Simulation summary

rVV10 run on UPd2Si2 (I4/mmm) finished: DOS near EF (about ±0.4 eV) = 1.282 states/eV per atom, maximum site-projected spin moment = 1.966 μB; vs lab value: ordered moment = 2.2 μB (for U, give or take 0.1, at 5 K, by neutron diffraction, on a single crystal)